Computed values

Within DFT (PBE), C15 TaCr2 is found to have an atomic volume of 14 A^3/atom. As measured, TaCr2 (P63/mmc) has a volume of 14.11 Å³/atom (diffraction).
Within DFT (PBEsol), La2Sc2SnSi in I4mm, no. 107 (+1% biaxial strain in the (001) plane) is found to have an atomic volume of 27 A^3/atom.
Within PBE+D3(BJ), CaNTe3 in R-3 is found to have an atomic volume of 28 A^3/atom.
Within PET-OMat-S (machine-learned potential), Ba2ZrPbO6 in P4/mmm, no. 123 is found to have an atomic volume of 16 A^3/atom.
MoSeTe in P-6m2, no. 187 was studied in SevenNet-0+D3(BJ) (machine-learned potential), where its atomic volume equals 22 A^3/atom.
Within DFT (PBE), Sr3LaSi8 in R32, no. 155 is found to have an atomic volume of 23 A^3/atom.
Fe2CoCu in Cmcm, no. 63 was studied in DFT (PBEsol), where its atomic volume equals 11 A^3/atom.
Within MACE-MPA-0 (machine-learned potential), YSc2In2N5 in Immm, no. 71 (+2% biaxial strain in the (100) plane) is found to have an atomic volume of 13 A^3/atom.
hcp Fe in P63/mmc was studied in DFT (PBE), where its atomic volume equals 10 A^3/atom. In experiments on Fe (Im-3m), the volume is 11.64 Å³/atom (10 K, diffraction).
double perovskite barium nickel tungstate was studied in DFT (PBEsol), where its atomic volume equals 13 A^3/atom. When Ba2NiWO6 (Fm-3m) is measured, the volume is 13.12 Å³/atom (diffraction).
PdCuAuSn in Pmm2 (-1.2% biaxial strain in the (100) plane) was studied in DFT (PBE), where its atomic volume equals 17 A^3/atom.
Within SevenNet-0 (machine-learned potential), AgCuSn2 in P-3m1, no. 164 is found to have an atomic volume of 22 A^3/atom.